Sn2Se3 (P-3m1) by r²SCAN+rVV10 -> theoretical density 6.03 g/cm^3, formation energy with respect to competing phases 24 meV/atom, crystal binding energy relative to isolated atoms 3.44 eV per atom, total density of states (TDOS) at EF 0.32 per eV per atom
GeAsSe (Pnna) by perturbation theory (r²SCAN) -> electronic contribution to the dielectric constant as entered in AMSET 8.7
AgZn3InS5 (P1), temperature: 300 by HSE06 -> c-axis κl at T = 300 K obtained by solving the BTE at the HSE06 level 4.42 W/m·K
TiV2O7 (Pa-3) by Meep, on r²SCAN with the gap of HSE06 -> WGP extinction ratio at 248 nm 33.2 dB, TM transmittance of the wire-grid polarizer at 248 nm 45 %
HfVO4 (C2/m) by r²SCAN+U (remark: without LO-TO splitting) -> ω_max(Γ) 900 cm⁻¹
chalcopyrite CdGeP2 by r2SCAN -> calculated smallest direct band-gap energy Eg,dir 1.23 eV; vs measured: band gap = 1.72 eV (chalcopyrite)
(110)-oriented Pb3SnTe4 surface (P4/mmm) by r²SCAN+rVV10 -> ionization potential 4.53 eV
Nb5Se2 (I4/mmm) by r²SCAN, for the best-conducting or the mean polarisation (remark: above a zero of ε1 at 2.36 eV that is too damped to count) -> energy of the first plasmon for the polarisation of highest conductivity or averaged over polarisations 21.81 eV
Ag2HgGeTeSe3 (Cm) by HSE06 with spin-orbit coupling -> calculated bandgap energy 0.32 eV
ZrGa3 (I4/mmm) by r2SCAN -> E_form -0.51 eV per atom
CuV2Te4 (Pm), (111) surface by r2SCAN -> surface energy per unit area 0.38 J/m^2
KSmS2 (R-3m) by HSE06 (remark: 4f levels left out) -> calculated bandgap energy 3.18 eV
(100)-oriented Ga2BiAs surface (P-4m2) by r²SCAN+rVV10 -> surface energy per unit area 0.59 J/m^2
(11-2)-oriented CsAgTe3 surface (C2/c) by r²SCAN+rVV10 -> surface energy per unit area 0.34 J/m^2
xenotime YPO4 by HSE06 -> calculated smallest direct band-gap energy Eg,dir 8.05 eV, theoretical density 4.25 g/cm^3, formation energy with respect to competing phases -173 meV/atom; vs measured: optical gap = 8.55 eV (powder, 7 K, exciton peak in VUV luminescence excitation spectrum), density = 4.277 g/cm³ (xenotime, X-ray cell)
CoAl3O6 (R3) by r2SCAN -> maximum thickness-extensional electromechanical coupling k_t² 0.3 %, maximum longitudinal piezoelectric strain coefficient 0.9 pC/N, highest longitudinal piezoelectric stress constant 0.33 C/m2, maximum e31,f 0.28 C/m2, largest g33 over all crystal orientations 10.2 mV m/N, maximum piezoelectric energy-harvesting FOM (e31,f)²/(ε_0ε_r) 0.8 GPa
RuAs2O6 (P42/mnm) by r²SCAN+DMFT at 600 K, paramagnetic, with an assumed rate for phonons (remark: with mostly assumed scattering) -> electrical resistivity at 600 K from dynamical mean-field theory 92 μΩ cm
Ag2CdSiTeSe3 (Cm) by r²SCANh -> ε(0) 10.0
YMg2Pd5 (I4/mmm) by r2SCAN -> bandwidth of hyperbolic dispersion 0.00 eV, C* 5, L* 76, CIELAB a* 2, b* component in CIE L*a*b* color space -4, minimum plasma energy over polarizations 4.24 eV
(112)-oriented scheelite-type AgTcO4 surface (I41/a) by r2SCAN -> surface energy per unit area 0.24 J/m^2
GaNb3N4 (Pm-3m) by r2SCAN -> ratio of the two largest principal plasma energies (smaller/larger) 1, flat-surface solar absorptance 16 %, light transmittance τv of a layer of thickness 10 nm under daylight illumination 44 %, quasi-static Q_LSPR (−ε1/ε2) at 633 nm 3.55, 633 nm reflectivity 89 %, mean imaginary relative permittivity ε″ due to interband transitions in the 800–2500 nm range 50.5
SrCaYRuO6 (P21), (001) surface by r2SCAN -> surface energy per unit area 1.19 J/m^2
Sn2TeSe (Pm) by r²SCAN+rVV10 -> calculated bandgap energy 0.00 eV
Ga2S5 (C2/m) by r²SCAN with independent particles and HSE06's gap -> polarization-dependent absorption edge shift 0.61 eV, IPA optical dielectric constant 8.11, theoretical maximum solar cell efficiency for a film 500 nm thick 6.8 %, α(589 nm) 0.00 per μm